DFT results

## SSeSi (P3m1), free-standing 2D crystal, 1L
PBE+D3(BJ) results
calculated minimum vertical band gap: 1.425 eV

## chalcopyrite CdGeAs2 (I-42d), (110) surface, 6.4 Å film
PBE results
calculated minimum vertical band gap: 0.561 eV
experiment: bulk CdGeAs2 (I-42d): band gap 0.57 eV

## As3BIn2 (100) (Imm2), film thickness 7.8 Å
RPBE results
calculated minimum vertical band gap: 0.553 eV

## Ge3SSeTe (010) (Cm), film thickness 10.0 Å
HSEsol results
calculated minimum vertical band gap: 1.099 eV

## MgO2Zn (001) (I4_1/amd), film thickness 4.3 Å
HSE06@PBE results
calculated minimum vertical band gap: 4.017 eV
experiment: MgO2Zn (alloy, P63mc): band gap 4.5 eV (film)

## Al2As3Ga (100) (Imm2), film thickness 6.1 Å
HSE06@PBE results
calculated minimum vertical band gap: 1.371 eV

## Ga2O3, (100) film, about 12 Å thick, with Al for the outermost Ga
AM05 results
calculated minimum vertical band gap: 2.364 eV

## PtSe4Sn (C2/m), free-standing 2D crystal, 1L
PBEsol results
calculated minimum vertical band gap: 1.216 eV

## orthorhombic GaLiS2 (010), film thickness 7.9 Å
LDA results
calculated minimum vertical band gap: 2.782 eV
experiment: bulk GaLiS2 (Pna21): band gap 3.93 eV (300 K, optical absorption)

## SSe3W2 (Pmn2_1), free-standing 2D crystal, 1L
LDA results
calculated minimum vertical band gap: 1.618 eV

## GeO4Si (Pc)
HSE06@PBE results
calculated minimum vertical band gap: 6.626 eV

## C2SiTi (11-20) (P6_3mc), film thickness 8.0 Å
PBE results
calculated minimum vertical band gap: 0.935 eV

## alpha-OPb (P4/nmm)
LAK results
calculated minimum vertical band gap: 2.598 eV
experiment: smallest direct gap 2.84 eV (300 K, optical absorption)

## InN3ScY (C2/m)
r²SCAN results
calculated minimum vertical band gap: 1.953 eV

## Hg3SeTe2 (11-20) (P3m1), film thickness 9.0 Å
PW91 results
calculated minimum vertical band gap: 0.594 eV

## C (Fd-3m)
HSE06@PBE results
calculated minimum vertical band gap: 6.906 eV
experiment: smallest direct gap 7.06 eV (extrapolated to 0 K, by spectroscopic ellipsometry, on type IIa diamond, or 7.14 eV by another analysis of the spectra)

## melilite-type La2N4O3Si3 (100), film thickness 7.8 Å
HSE03 results
calculated minimum vertical band gap: 2.549 eV

## CuPt-ordered InGaSb2 (R3m), (11-20) surface, 9.1 Å film
AM05 results
calculated minimum vertical band gap: 0.853 eV
experiment: bulk Ga0.5In0.5Sb (alloy, F-43m): band gap 0.34 eV

## β-NaFeO2-type MgN2Si (010), film thickness 13.0 Å
HSE06@PBE results
calculated minimum vertical band gap: 4.454 eV
experiment: MgN2Si (Pna21): smallest direct gap 6.35 eV (film, optical transmittance)

## NaLaTe2 (R-3m), (10-10) surface, 6.6 Å film
HSE06@PBE results
calculated minimum vertical band gap: 2.409 eV

## GaSe (C2/m)
HSE06@PBE results
calculated minimum vertical band gap: 2.129 eV
experiment: GaSe (P-6m2): smallest direct gap 2.13 eV (10 K, quoted from Cingolani 1988)

## Sc3Al2N5 (C2/m)
PBE results
calculated minimum vertical band gap: 1.447 eV

## Ag3Cl4Li (100) (C2/m), film thickness 6.4 Å
HSE06@PBE results
calculated minimum vertical band gap: 3.422 eV

## InGaO3 (R-3), (0001) surface, 4.8 Å film
PBE0@PBE results
calculated minimum vertical band gap: 3.550 eV
experiment: bulk InGaO3 (β-Ga2O3 type, C2/m): band gap 3.3 eV (approximate)